| formula | space group | case | observed | theory | remark | result |
|---|---|---|---|---|---|---|
| hexagonal La2O3 | P-3m1 | Si on the O site (6-fold site), Si doping level: 5.56% | undoped La2O3 (P-3m1): band gap 5.4 eV (single crystal, optical absorption edge) | RS-DDH | doubtful | calculated widest gap near the Fermi level 1.076 eV |
| HgS | Pmn21 | - | HgS (phase not stated): band gap 2.0 eV (pigment vermilion) | HSE06+D3(BJ) | - | calculated widest gap near the Fermi level 1.238 eV; calculated gap between filled and empty levels 1.238 eV |
| Cd5ZnS3Te3 | Cm | Ga substituting for Cd (site 2 of 5), 1 in 15 | - | PBEsol | - | calculated widest gap near the Fermi level 0.363 eV; calculated gap between filled and empty levels 0.000 eV |
| CsK3Au2Sb2 | Pm | neutral Au-on-Cs antisite, 32-atom cell | - | HSE06 | - | calculated widest gap near the Fermi level 1.313 eV; calculated gap between filled and empty levels 1.313 eV |
| InGaSe2 | R3m | Al substituting for Ga (site 1 of 2), 1 in 8 | - | HSE06+D3(BJ) | - | calculated widest gap near the Fermi level 1.398 eV; calculated gap between filled and empty levels 1.398 eV |
| KTlTeSe4 | Cm | neutral K vacancy, 28-atom cell | - | HSE06 | - | calculated widest gap near the Fermi level 1.245 eV; calculated gap between filled and empty levels 0.000 eV |
| cubic perovskite KTaO3 | - | Ga on the Ta site, sublattice concentration 1/8 | undoped KTaO3 (Pm-3m): band gap 3.6 eV (powder, diffuse reflectance absorption spectroscopy) | HSE06 | doubtful: the moment doesn't fit the electron count, so bands are partly filled on this k-mesh | calculated widest gap near the Fermi level 2.998 eV; calculated gap between filled and empty levels 0.000 eV; net spin moment of the cell 0.500 μB; largest spin moment on one atom 0.080 μB |
| α-SnS | Pnma | - | band gap 1.16 eV (orthorhombic (GeS-type, Pnma), single crystal, 20 K, x-polarised optical absorption) | MS2 | - | calculated widest gap near the Fermi level 0.979 eV; calculated gap between filled and empty levels 0.979 eV |
| monoclinic S4 Si1 Sr2 | P2_1/m | O on the S site (site 2 of 3), sublattice concentration 1/16 | S4 Si1 Sr2 (P21/m): optical gap 4.35 eV (roughly, the onset of absorption, at an unstated temperature, by diffuse reflectance, on a powder) | HSE06 | - | calculated widest gap near the Fermi level 4.119 eV; calculated gap between filled and empty levels 4.119 eV |
| monoclinic Mn1 S4 Sc2 | C2/m | - | Mn1 S4 Sc2 (cubic spinel, Fd-3m): ordered moment 5.27 μB (single crystal, for Mn, 1.38 K, single-crystal neutron diffraction refinement) | HSE06 | - | calculated widest gap near the Fermi level 2.143 eV; calculated gap between filled and empty levels 2.143 eV; largest spin moment on one atom 4.513 μB |
| monoclinic Mg1 O5 Ti1 Zr1 | Cm | neutral Ti monovacancy (site 2 of 2), simulation box of 48 atoms | - | r2SCAN | doubtful | calculated widest gap near the Fermi level 2.254 eV |
| CaLa2O4 | Fd-3m | P substituting for O, 1 in 16 | - | PBEsol | - | calculated widest gap near the Fermi level 1.990 eV; calculated gap between filled and empty levels 0.292 eV |
| monoclinic Al1 B1 Ga1 N3 | P2_1 | Zn on the B site, sublattice concentration 1/6 | - | HSE06 | - | calculated widest gap near the Fermi level 4.371 eV; calculated gap between filled and empty levels 0.000 eV; net spin moment of the cell 1 μB; largest spin moment on one atom 0.229 μB |
| BaLaAgS3 | P21/m | neutral S-on-Ag antisite, 24-atom cell | - | MS0 | - | calculated widest gap near the Fermi level 1.296 eV; calculated gap between filled and empty levels 0.350 eV |
| monoclinic Lu2O3 | - | neutral Li in an interstitial position, simulation box of 30 atoms | undoped Lu2O3 (Ia-3): band gap 5.5 eV (optical edge) | HSE06 | - | calculated widest gap near the Fermi level 5.264 eV; calculated gap between filled and empty levels 0.000 eV |
| triclinic Al1 Ga6 In1 Sb8 | P1 | - | - | r2SCAN | - | calculated widest gap near the Fermi level 0.331 eV; calculated gap between filled and empty levels 0.331 eV |
| tetragonal Cd1 Mg2 Te5 Zn2 | I-4m2 | Sb on the Mg site, sublattice concentration 1/6 | - | r2SCAN | doubtful: the cells may differ in a second way, such as a distortion that only some of them made, so their differences needn't come from the stated change | calculated widest gap near the Fermi level 0.599 eV; calculated gap between filled and empty levels 0.599 eV |
| chalcopyrite AgAlTe2 | - | B on the Al site, sublattice concentration 1/8 | undoped AgAlTe2 (chalcopyrite, I-42d): band gap 2.27 eV (direct) | HSE06 | - | calculated widest gap near the Fermi level 1.995 eV; calculated gap between filled and empty levels 1.995 eV |
| rhombohedral Sb4 Te3 | R-3m | - | - | PBE0 | doubtful | calculated widest gap near the Fermi level 0.628 eV; calculated gap between filled and empty levels 0.628 eV |
| SnGe2SiSe8 | P2 | Sb substituting for Se (next to 1 Si and 1 Sn), 1 in 16 | - | evGW@r2SCAN | - | calculated widest gap near the Fermi level 1.467 eV; calculated gap between filled and empty levels 1.467 eV |
| monoclinic N2 Sc1 Y1 | C2 | neutral Y-on-Sc antisite (site 1 of 3), simulation box of 36 atoms | - | r2SCAN | - | calculated widest gap near the Fermi level 0.446 eV; calculated gap between filled and empty levels 0.446 eV |
| monoclinic Br9 Nb2 S4 Tl5 | C2/m | In on the Tl site (6-fold site), sublattice concentration 1/10 | - | DSH | - | calculated widest gap near the Fermi level 3.432 eV; calculated gap between filled and empty levels 3.432 eV |
| trigonal Al1 N3 Sc1 Y1 | P3m1 | Zn on the Al site (site 1 of 2), sublattice concentration 1/8 | - | MS0 | - | calculated widest gap near the Fermi level 0.580 eV; calculated gap between filled and empty levels 0.000 eV |
| monoclinic Li2 O4 Rh1 Sc1 | P2/m | - | - | TPSSh | - | calculated widest gap near the Fermi level 2.581 eV; calculated gap between filled and empty levels 2.581 eV |
| rhombohedral Ca1 Ni4 O8 | R-3m | - | - | HSE06 | - | calculated widest gap near the Fermi level 1.517 eV; calculated gap between filled and empty levels 1.517 eV; largest spin moment on one atom 1.732 μB |
| alpha-GeSe | Pnma | Zn on the Ge site, sublattice concentration 1/16 | undoped GeSe (Pnma): band gap 1.0 eV (single crystal, optical absorption) | HSEsol | - | calculated widest gap near the Fermi level 1.462 eV; calculated gap between filled and empty levels 1.462 eV |
| trigonal Al2 Ga9 In13 Se24 | P31m | pair arrangement: intermediate | - | HSE12 | - | calculated widest gap near the Fermi level 1.581 eV; calculated gap between filled and empty levels 1.581 eV |
| monoclinic As2 Be1 | C2/c | - | - | HSE06 | - | calculated widest gap near the Fermi level 1.040 eV; calculated gap between filled and empty levels 1.040 eV |
| wurtzite GaP | P6_3mc | Au on the Ga site, sublattice concentration 1/18 | GaP (P63mc): band gap 2.19 eV (nanostructure, film, 10 K, photoluminescence excitation) | vdW-DF-cx | - | calculated widest gap near the Fermi level 1.096 eV; calculated gap between filled and empty levels 0.000 eV |
| MgZn2O3 | P-3m1 | - | MgZn2O3 (alloy, P63mc): band gap 3.99 eV (film, optical transmission) | HLE16 | - | calculated widest gap near the Fermi level 3.152 eV; calculated gap between filled and empty levels 3.152 eV |
| BiSO | I4/mmm | neutral S vacancy, 30-atom cell | - | HSE06 | - | calculated widest gap near the Fermi level 1.350 eV; calculated gap between filled and empty levels 1.350 eV |
| YAG (Y3Al5O12) | - | Zr on the Y site, sublattice concentration 1/12 | undoped Y3Al5O12 (Ia-3d): band gap 8.0 eV | r2SCAN+rVV10 | - | calculated widest gap near the Fermi level 4.150 eV; calculated gap between filled and empty levels 0.819 eV |